Calculated properties

Q: What does PBE+U give for Li6MnB4O10 [P-1]?
A: The volume is 9.9 Å³/atom.

Task: estimate the PBE+D3(BJ) result for hexagonal PtSSe [P-6m2].
Answer: volume 18.7 Å³/atom

Task: estimate the PET-OMAD-S (machine-learned potential) result for trigonal ordered In0.5Ga0.5Sb [P3m1] (pressure: 3 GPa).
Answer: volume 29.7 Å³/atom

Experiment gives unstrained Ca2TiSiO6 (Fm-3m) a volume of 10.17 Å³/atom (diffraction).
Task: estimate the rigid-ion Morse (force field) result for Ca2TiSiO6 [P4/mmm] (-0.75% uniaxial strain along [001]).
Answer: volume 10.5 Å³/atom

Q: What does r2SCAN give for Hf2NbTa2C5 [Imm2]?
A: The volume is 11.6 Å³/atom.

Task: estimate the SevenNet-l3i5 (machine-learned potential) result for Pd2Ni2GeSi3 [Pm] (+2% biaxial strain in the (001) plane).
Answer: volume 14.2 Å³/atom

In experiments on LiO4I (P21/c), the volume is 14.40 Å³/atom (diffraction).
Task: estimate the PBEsol result for tetragonal LiO4I [I4_1/a].
Answer: volume 12.0 Å³/atom

Task: estimate the PBE+D3(BJ) result for Ga4TeSe2S [P3m1].
Answer: volume 25.0 Å³/atom

In the lab, TiCu (P4/nmm) at ambient pressure shows a volume of 14.22 Å³/atom (diffraction).
Q: What does PBEsol give for γ-TiCu [P4/nmm] (pressure: 6 GPa)?
A: The volume is 13.3 Å³/atom.

Q: What does r2SCAN+rVV10 give for PbCdSe2 [Cm]?
A: The volume is 27.3 Å³/atom.

As measured, unstrained NiAs (P63/mmc) has a volume of 14.07 Å³/atom (diffraction).
Q: What does r2SCAN give for nickeline (nickel arsenide) [P6_3/mmc] (biaxial ε∥ = +1%, (10-10) plane)?
A: The volume is 14.2 Å³/atom.

In experiments on unstrained WO3 (P21/c), the volume is 13.24 Å³/atom (diffraction).
Task: estimate the r2SCAN result for WO3 [Cmcm] (-3% uniaxial strain along [100]).
Answer: volume 13.9 Å³/atom

Q: What does AM05 give for PtLiSi [F-43m] (+2% biaxial strain in the (001) plane)?
A: The volume is 15.6 Å³/atom.

Q: What does PET-MAD-S 1.6 (machine-learned potential) give for monoclinic CoBiTe [P2/m] (-1.2% strain applied along the [100] axis)?
A: The volume is 22.2 Å³/atom.

Task: estimate the PET-MAD-S 1.6 (machine-learned potential) result for rhombohedral B2NAs [R3m].
Answer: volume 9.8 Å³/atom

Task: estimate the PBEsol result for hexagonal V4AlN3 [P6_3/mmc].
Answer: volume 10.1 Å³/atom